{"compound": "LiLu4GaS8", "space_group": "F-43m", "method": "LAK", "calculated Eg^dir [eV]": 1.312}
{"compound": "ω-Ti", "method": "DFT-r2SCAN", "remark": "without LO-TO splitting", "ω_max(Γ) [cm⁻¹]": 236}
{"compound": "CrTiVN₃", "space_group": "#156", "method": "PET-OMat-S (machine-learned potential)", "remark": "without LO-TO splitting", "ω_max(Γ) [cm⁻¹]": 586}
{"compound": "Mg₅SSe₄", "space_group": "#119", "method": "DFT-PBEsol", "D_calc [g cm⁻³]": 3.071, "mean nearest-neighbour distance [angstrom]": 2.536, "cell length a [angstrom]": 4.161, "cell length c [angstrom]": 29.31, "mean Mg-site bond distance (CN = 4) [angstrom]": 2.546}
{"compound": "MnFe₃", "space_group": "#10", "system": "+1.12% shear, axes [001] and [010]", "method": "DFT-PBEsol", "calculated E_gap [eV]": 0.00}
{"compound": "cubic HfO₂", "method": "DFT-PBEsol", "V/N [A^3/atom]": 10.7, "expt.": "volume 11.15 Å³/atom (diffraction)"}
{"compound": "CoTl₂O₄", "space_group": "#63", "method": "DFT-r2SCAN", "calculated Eg sampled on the k-grid (possibly larger than the full-zone gap, set to 0 when less than 0.1 eV) [eV]": 0.00}
{"compound": "Pb₂ZrTiO₆", "space_group": "#44", "method": "DFT-r2SCAN", "calculated Eg^dir [eV]": 3.249}
{"compound": "K₂TaVO₆", "space_group": "#38", "method": "MACE-MPA-0 (machine-learned potential)", "lowest zone-center optical phonon frequency (negative if imaginary) [cm⁻¹]": 108.3}
{"compound": "Sc₂InAlO₆", "space_group": "#146", "method": "DFT-PBE", "lowest zone-center optical phonon frequency (negative if imaginary) [cm⁻¹]": 157.9}
{"compound": "Hg₆SSe₂Te₃", "space_group": "#156", "system": "+1.8% shear, axes [0001] and [11̄00]", "method": "DFT-r2SCAN", "E(ε) − E(0) [meV per atom]": 0.384, "shearing stress [GPa]": 0.212}
{"compound": "BaPbZr₂O₆", "space_group": "#38", "method": "DFT-PBE", "V/N [A^3/atom]": 15.1}
{"compound": "Mg₅In", "space_group": "#189", "system": "ε_[0001] = -0.75%, uniaxial", "method": "PET-MAD-S 1.6 (machine-learned potential)", "V/N [A^3/atom]": 22.4}
{"compound": "RbCeOSe", "space_group": "#25", "method": "MACE-MPA-0 (machine-learned potential)", "V/N [A^3/atom]": 33.4}
{"compound": "Hf₄C₃N", "space_group": "#65", "method": "TPSS", "remark": "doubtful: it includes the strain energy of another functional's geometry", "E_f [eV per atom]": -1.35}
{"compound": "cubic TiO₂", "space_group": "#225", "method": "GW (G0W0 from PBE)", "calculated E_gap [eV]": 2.21, "expt.": "TiO2 (phase not stated): band gap 3.1 eV (approximate)"}
{"compound": "CdZn₃S₂Se₂", "space_group": "#160", "system": "+2.4% (112̄0) biaxial strain, out-of-plane dimension fixed", "method": "DFT-PBEsol", "remark": "without LO-TO splitting", "ω_max(Γ) [cm⁻¹]": 308}
{"compound": "FePt₂Ni", "space_group": "#187", "method": "EAM (force field)", "Voigt–Reuss–Hill shear modulus [GPa]": 46.60, "polycrystalline Young's modulus (Hill) [GPa]": 130.3, "c11 [GPa]": 293.5, "c12 [GPa]": 212.2, "c13 [GPa]": 159.9, "c33 [GPa]": 280.3}
{"compound": "HfZr₃", "space_group": "#194", "system": "(0001) in-plane biaxial strain of -0.8%", "method": "DFT-PBEsol", "cell length a [angstrom]": 6.303, "cell length c [angstrom]": 5.122, "D_calc [g cm⁻³]": 8.520, "mean nearest-neighbour distance [angstrom]": 3.138, "minimum first-shell distance around Zr [angstrom]": 3.138, "maximum first-shell Zr–neighbour separation r_max [angstrom]": 3.162}
{"compound": "Hf₄S₇Se", "space_group": "#156", "system": "-2.25% (0001) biaxial strain, out-of-plane dimension fixed", "method": "revPBE", "electron effective mass [mₑ]": 0.42}
{"compound": "Ga₄PAs₃", "space_group": "#215", "method": "HSE06+D3(BJ)", "calculated Eg^dir [eV]": 1.765, "expt.": "Ga4PAs3 (alloy, F-43m): band gap 1.72 eV (film, photoluminescence)"}
{"compound": "LiAsWO6", "space_group": "Imma", "method": "DFT-PBEsol", "hole effective mass (harmonic mean over directions) [mₑ]": 1.125}
{"compound": "In2NP", "space_group": "R3m", "method": "DFT (LDA)", "V/N [A^3/atom]": 19.8}
{"compound": "2H-SnS₂", "system": "ε_[11̄00] = -0.5%, uniaxial", "method": "DFT (LDA)", "calculated Eg^dir [eV]": 1.514, "expt.": "unstrained SnS2 (P-3m1): smallest direct gap 2.88 eV (optical measurement)"}
{"compound": "Bi2O2Se", "space_group": "I4/mmm", "method": "DFT-PBE", "V/N [A^3/atom]": 19.1, "expt.": "volume 18.49 Å³/atom (diffraction)"}
{"compound": "KSc₂AgO₄", "space_group": "#12", "method": "DFT-PBEsol", "minimum first-shell distance around Ag [angstrom]": 2.248, "maximum first-shell Ag–neighbour separation r_max [angstrom]": 2.248}
{"compound": "LiInO2", "space_group": "P-6m2", "method": "GW (G0W0 from PBE)", "calculated E_gap [eV]": 1.49, "expt.": "LiInO2 (tetragonal, I41/amd): band gap 4.0 eV (powder, UV-vis diffuse reflectance)"}
{"compound": "CuFeC₂O₆", "space_group": "#148", "system": "(0001) in-plane biaxial strain of -2.25%", "method": "B3LYP", "total magnetic moment per atom [μB per atom]": 0.50}
{"compound": "AgP₂BiSe₆", "system": "2D form, in-plane εxx = εyy = +3%", "method": "DFT-PBE", "electron affinity [eV]": 4.39}
{"compound": "CuFeSeTe", "space_group": "Pmm2", "system": "on the lattice of MnFeSeTe", "method": "r²SCAN+rVV10", "electronic density of states near the Fermi level (within about 0.2 eV) [states/eV per atom]": 0.620, "mean carrier speed at the Fermi energy [10⁵ m/s]": 3.147, "spin polarization near EF [%]": -42.74, "largest on-site spin moment [Bohr magnetons]": 3.093}
{"compound": "NiSi2", "space_group": "Fm-3m", "system": "-0.75% biaxial strain in the (001) plane", "method": "DFT-PBE", "remark": "without LO-TO splitting", "ω_max(Γ) [cm⁻¹]": 320}
{"compound": "WVS₃Te", "space_group": "#156", "method": "r²SCAN+rVV10", "total magnetic moment per atom [μB per atom]": 0.15}